According to PBE, ordered Sc<sub>0.5</sub>Al<sub>0.5</sub>N (space group Pna2<sub>1</sub>) has a computed band gap of 3.00 eV.

When unstrained Ag3Sb (phase not stated) is measured, the band gap is 0 eV (metallic, no gap). According to r2SCAN, dyscrasite (Ag<sub>3</sub>Sb) (space group Pmm2) (+1% uniaxial strain along [001]) has a computed band gap of 0.00 eV.

At the PBE+D3(BJ) level, SnCdO2 (space group P4/nmm) shows a computed band gap of 1.00 eV.

When unstrained BiOBr (P4/nmm) is measured, the band gap is 2.8 eV. At the HSE03 level, tetragonal BiOBr (space group P4/nmm) (+0.75% uniaxial strain along [100]) shows a computed band gap of 2.80 eV.

At the GW (G₀W₀@PBE) level, TiSiO4 (space group F-43m) shows a computed band gap of 6.99 eV.

At the HSE06 level, Li<sub>2</sub>AsBiO<sub>6</sub> (space group R3) shows a computed band gap of 3.11 eV.

At the vdW-DF-C09 level, AlAuTeSe (space group Pmm2) (at 4 GPa) shows a computed band gap of 0.00 eV.

Measurements on CdYCsSe3 (Cmcm) find an optical gap of 2.54 eV (for light along the 11.1 Å axis, at an unstated temperature, by optical absorption, on a single crystal). At the HSE06@PBE level, CdYCsSe<sub>3</sub> (space group Cmcm) (+2% biaxial strain in the (010) plane, other dimensions held) shows a computed band gap of 2.93 eV.

According to HSE06@PBE, ordered In<sub>0.25</sub>Ga<sub>0.75</sub>Se<sub>0.5</sub>S<sub>0.5</sub> (space group P3m1) has a computed band gap of 1.57 eV.

At the r2SCAN level, a two-dimensional (2D) nanosheet of ordered GeS<sub>0.5</sub>Se<sub>0.5</sub> (+2.4% biaxial strain in its plane) shows a computed band gap of 1.47 eV.

According to r²SCAN0, Li3LaBi2 (space group P-3m1) (+1% biaxial strain in the (0001) plane) has a computed band gap of 1.06 eV.

At the HSE06 level, CuLi<sub>2</sub>Sb (space group F-43m) (+2% biaxial strain in the (001) plane, other dimensions held) shows a computed band gap of 0.93 eV.